Computed values

As measured, ZrSSe (alloy, P-3m1) has a band gap of 1.32 eV (optical absorption). PBEsol gives ZrSSe (C2) a computed band gap of 0.00 eV.

PET-MAD-S 1.6 (machine-learned potential) gives SiGe (R-3m) (-1% biaxial strain in the (0001) plane) a lowest optical phonon at the zone centre (negative if imaginary) of 81.59 cm⁻¹.